PET-OMat-S (machine-learned potential) run on Cd2SSe in P3m1, +2.4% biaxial strain in the (10-10) plane, other dimensions held finished: energy relative to the unstrained cell = 10.39 meV/atom, mean in-plane stress, positive in tension = 2.352 GPa
r²SCAN run on WC-type tantalum monocarbide in P-6m2, No. 187 finished: density of states within about 0.2 eV of the Fermi level = 0.789 states/eV per atom, mean Fermi velocity = 3.789 10⁵ m/s, energy relative to the rocksalt structure = 438.8 meV/atom
r²SCAN run on ordered LiTa0.5Nb0.5O3 in C2, No. 5, (001)-plane biaxial strain: -2.25% finished: energy relative to the unstrained cell = 11.17 meV/atom, mean in-plane stress, positive in tension = -6.960 GPa
LDA run on Hf3Ti2Ga3 in P63/mcm, +2.4% biaxial strain in the (0001) plane finished: volume = 17.5 Å³ per atom
PET-OMAD-S (machine-learned potential) run on PtCu4Al2 in R3m, +0.8% uniaxial strain along [0001] finished: volume = 13.2 Å³ per atom
revPBE+D3(BJ) run on As1 Br1 Ca1 Cd1 in Pmm2, No. 25 (remark: doubtful) finished: hole mass (harmonic mean over directions) = 1.788 m_e
TPSS run on YNbO4 (yttrium niobate) in P2_1, No. 4, (001)-plane biaxial strain: -3% finished: hole mass (harmonic mean over directions) = 1.827 m_e, energy relative to the unstrained cell = 22.79 meV/atom, mean in-plane stress, positive in tension = -9.923 GPa
GGA-PBEsol run on Ge1 S1 Se1, ultrathin sheet (remark: doubtful) finished: electron affinity = 5.55 eV
GGA-PBEsol run on KAgAl2F8 in Cmmm finished: hole mass (harmonic mean over directions) = 3.247 m_e
PET-OMat-S (machine-learned potential) run on Mn4N (tetramanganese nitride) in P-43m, No. 215 finished: elastic constant C11 = 181.1 GPa, elastic constant C12 = 196.3 GPa, elastic constant C44 = -59.13 GPa
GGA-PBEsol run on Sc3Ga2N5 in C2/m, -1.5% biaxial strain in the (001) plane finished: hole mass (harmonic mean over directions) = 0.476 m_e, energy relative to the unstrained cell = 6.838 meV/atom, mean in-plane stress, positive in tension = -6.888 GPa
GGA-PBE run on ordered SnGe0.5Si1.5N4 in Pm, No. 6, [010]–[100] shear strain: +2.25% finished: energy relative to the unstrained cell = 0.937 meV/atom, shear stress = 1.040 GPa
rev-vdW-DF2 run on Mo4STe7 in P3m1, +1.5% shear strain between [1-100] and [11-20] finished: calculated band gap = 0.00 eV
PBE+D3 run on periclase (magnesia), P = 6 GPa finished: hole mass (harmonic mean over directions) = 0.892 m_e
GFN1-xTB (tight binding) run on Ge1 Si11 in Pmm2, No. 25 finished: bulk modulus = 83 GPa
GW (G0W0@PBEsol) run on ordered SnZr0.5Ti0.5O3 in P4mm, No. 99 finished: calculated smallest direct gap = 3.262 eV
HSE06@PBE run on Ga2Al2Se3S in P3m1 finished: calculated smallest direct gap = 2.384 eV
rVV10 run on ordered GeS0.25Se0.5Te0.25 in Pm, No. 6 finished: bulk modulus = 27 GPa
GGA-PBEsol run on Ag1 Co1 in P-6m2, No. 187, spin-unpolarized finished: calculated band gap = 0.00 eV
GGA-PBEsol run on Cr1 Mo3 N4 in C2/m, No. 12, P = 5 GPa finished: net moment = 0.00 μB per atom
MACE-MPA-0+D3(BJ) (machine-learned potential) run on Al1 In1 O3 in R32, No. 155 finished: volume = 10.7 Å³ per atom
GGA-PBE run on zinc-blende GaP in F-43m finished: shear modulus (Hill average) = 51.30 GPa, Young's modulus (Hill average) = 125.7 GPa, elastic constant C11 = 124.8 GPa, elastic constant C12 = 52.04 GPa, elastic constant C44 = 64.56 GPa [expt.: shear modulus = 56.5 GPa, Young's modulus = 140 GPa, C11 = 141.2 GPa (single crystal, 300 K), C12 = 62.53 GPa (zincblende, single crystal, 300 K, n-type, 1-8e16 cm-3), C44 = 70.47 GPa (single crystal, 300 K)]
GGA-PBE run on Mo1 Ni1 Si1 in F-43m, No. 216 finished: density = 6.901 g/cm³, mean distance to the nearest neighbour = 2.426 Å, lattice constant a = 5.603 Å, mean distance from the Ni site to its 8 nearest neighbours = 2.426 Å
vdW-DF-cx run on Ag2 Au1 Cd1 in Fm-3m, No. 225 finished: calculated band gap = 0.00 eV
GGA-PBE run on Sr3CdFe2O6 in C2/m, -0.8% biaxial strain in the (100) plane finished: net moment = 0.54 μB per atom
GW (G0W0@PBE) run on alpha-PbO2-type SnO2 in Pbcn, -2.25% uniaxial strain along [100] finished: calculated smallest direct gap = 2.760 eV [expt.: SnO2 (Pbcn): band gap = 3.74 eV (film, optical transmission)]
r2SCAN+D3(BJ)-ATM run on LiAlTe2 (lithium aluminum telluride) in Amm2, No. 38 finished: energy of formation = -0.57 eV per atom
GGA-PBEsol run on TaWMoN3 in R3, +1.5% biaxial strain in the (0001) plane finished: energy relative to the unstrained cell = 9.634 meV/atom, mean in-plane stress, positive in tension = 10.03 GPa
PET-OMat-S (machine-learned potential) run on ordered GaAs0.5Sb0.5 in P3m1, No. 156 finished: energy of formation = -0.20 eV per atom
r²SCAN run on Ag1 Au2 Sn1 in Pmm2, No. 25 finished: density of states within about 0.2 eV of the Fermi level = 0.269 states/eV per atom
PBE0@PBE run on ordered Mg0.25Zn0.75S0.5Se0.5 in P3m1, No. 156, +2% strain applied along the [1-100] axis finished: calculated smallest direct gap = 3.316 eV
PET-MAD-S 1.6 (machine-learned potential) run on InAu2Sb3 in P3m1, at 1.5 GPa finished: volume = 30.0 Å³ per atom